LDA run on CuPt-ordered Ga2PAs (R3m, no. 160) finished: bulk modulus K = 81 GPa
vdW-DF-C09 run on LiMg2Zn (Fm-3m, no. 225) finished: bulk modulus K = 51 GPa
EAM (force field) run on TiFe5Co6 (P2/m, no. 10) finished: bulk modulus K = 183 GPa
PET-MAD-S 1.6 (machine-learned potential) run on ZnCdSc4Se8 (C2, no. 5) finished: bulk modulus K = 27 GPa
Stillinger-Weber (force field) run on Zn5HgS6 (P3m1, no. 156) finished: bulk modulus K = 78 GPa
LDA run on ZrSi (Cmmm, no. 65), lattice parameters set to TiSi values finished: bulk modulus K = 289 GPa
PET-OMat-S (machine-learned potential) run on FeNbO4 (Cmmm, no. 65) (remark: not the ground state) finished: bulk modulus K = 184 GPa
PBEsol run on SiGe (Cm, no. 8) finished: bulk modulus K = 82 GPa
PBEsol run on Li2TaNbO6 (R-3, no. 148) finished: bulk modulus K = 149 GPa
LDA run on Al2TeSe (R3m, no. 160) finished: bulk modulus K = 29 GPa
SevenNet-l3i5 (machine-learned potential) run on MnCoPd3Ni3 (P-4m2) finished: bulk modulus K = 178 GPa
PET-MAD-S 1.6+D3(BJ) (machine-learned potential) run on InTe (C2/m), on the lattice of InSe finished: bulk modulus K = 54 GPa [expt.: InTe (I4/mcm): bulk modulus = 28.7 GPa (high-pressure diffraction)]
PBEsol run on Sn2GeSiO8 (I-4, no. 82) finished: bulk modulus K = 199 GPa
MACE-MPA-0 (machine-learned potential) run on AlPO4 (I-4) finished: bulk modulus K = 23 GPa [expt.: AlPO4 (berlinite, P3121): bulk modulus = 29.3 GPa (single crystal, 298 K, adiabatic)]
MACE-MPA-0+D3(BJ) (machine-learned potential) run on In6Ga2Te3Se5 (Pm, no. 6) finished: bulk modulus K = 26 GPa
PBE+D3(BJ) run on HfSe2 (Pa-3) finished: bulk modulus K = 91 GPa
PBE run on NaYS2 (R-3m, no. 166) finished: bulk modulus K = 46 GPa
PBE run on CaZrO2Se (P4/mmm) finished: bulk modulus K = 101 GPa
MACE-MPA-0 (machine-learned potential) run on Ni4In5Ga3 (P-43m, no. 215) finished: bulk modulus K = 77 GPa
PBEsol run on MgZnO2 (R3m, no. 160) finished: bulk modulus K = 133 GPa
PET-OMat-S (machine-learned potential) run on AuCuSb (P4/nmm, no. 129) finished: bulk modulus K = 90 GPa
MACE-MPA-0 (machine-learned potential) run on NaCu2 (Fd-3m, no. 227), lattice parameters set to NaAg2 values finished: bulk modulus K = 10 GPa
MACE-MPA-0 (machine-learned potential) run on InAsO4 (P3121, no. 152) finished: bulk modulus K = 20 GPa
r²SCAN run on InAl3O6 (R3, no. 146) finished: bulk modulus K = 225 GPa
PBEsol run on W3MoSi8 (P2/m, no. 10) finished: bulk modulus K = 229 GPa
PET-MAD-S 1.6 (machine-learned potential) run on FeAs2 (Pnnm, no. 58) finished: bulk modulus K = 137 GPa
MACE-MPA-0 (machine-learned potential) run on NbRhCoAg (Pmmm, no. 47) finished: bulk modulus K = 190 GPa
MACE-MPA-0 (machine-learned potential) run on TiSi5N8 (R-3m, no. 166) finished: bulk modulus K = 294 GPa
PET-OMat-S+D3(BJ) (machine-learned potential) run on vacancy-ordered double perovskite Rb2HfCl6 (Fm-3m) finished: bulk modulus K = 14 GPa
PET-OMAD-S (machine-learned potential) run on Cd2STe (R3m) finished: bulk modulus K = 47 GPa
PET-OMAD-S (machine-learned potential) run on AuLi3 (Pm-3m, no. 221) finished: bulk modulus K = 31 GPa
PET-OMAD-S (machine-learned potential) run on CaPbTe2 (P4/mmm) finished: bulk modulus K = 41 GPa